DFT results

Calculations on KLi₃TiO₄ (I4₁/a) with r2SCAN+rVV10 yield a bulk modulus of 67 GPa.

With r²SCAN, we obtain for Ba₇Sr₁₆MgFe₁₆N₃₂ (Pm) a largest atomic moment of 1.79 μB and a magnetisation of 0.00 T.

Calculations on lithium niobite (LiNbO₂) with r²SCAN yield a density of 5.63 g/cm³, an energy above competing phases of 57 meV/atom and a cohesive energy of 5.97 eV/atom.

With HSE06, we obtain for NaCaBiWO₆ (Pna2₁) a theoretical band gap of 4.2 eV.

Calculations on Fe₂AlB₂ (P4/mbm) with r²SCAN yield an energy of the cheapest swap of two unlike atoms of 2.33 eV.

Calculations on Sc₄O (P6₃/mmc) with PBEsol yield an energy of formation of -1.2 eV per atom.

Calculations on Ag15B16AtO32 (P1) with r2SCANh yield a volume of 15 Å³ per atom.

With PBEsol+U+V (U and V by linear response), we obtain for 2H-BaNiO₃ (element: Ni) a largest moment of an atom by PBEsol+U+V of 0.00 μB.

With r2SCAN+rVV10, we obtain for the (102) surface of Ru2ZnSn (P4/mmm) a surface energy of 1.9 J/m².

Calculations on an O self-interstitial (Oᵢ) in ordered Hg₀.₂₅Cd₀.₇₅O (Pmn2₁) with r²SCAN yield a binding energy of one added O atom of -1.06 eV, a volume that one added O atom takes up of 5.6 Å³ and a change of the cell's net moment with one O atom added of 0.00 μB.

With r2SCAN+rVV10, we obtain for CdAl2S4 (P-3m1) a volume of 21 Å³ per atom. When CdAl2S4 (I-4) is measured, the volume is 22.82 Å³/atom (diffraction).

With r²SCAN, we obtain for HfNb3Se2 (Cm) an energy of formation of -0.7 eV per atom.

Calculations on a (112) slab of Ta₂Co₂AlGe (P-4m2) with r²SCAN yield a work function of 4.4 eV.

Calculations on Ga₃AsS₃ (Cm) with r2SCAN+rVV10 yield a net moment of 0.0 μB per atom.

With r²SCAN, we obtain for Ac2TeSe2 (I-42d) a bulk modulus of 47 GPa.

With r²SCAN, we obtain for Ag2Te3O8 (P21/c) a volume of 15 Å³ per atom.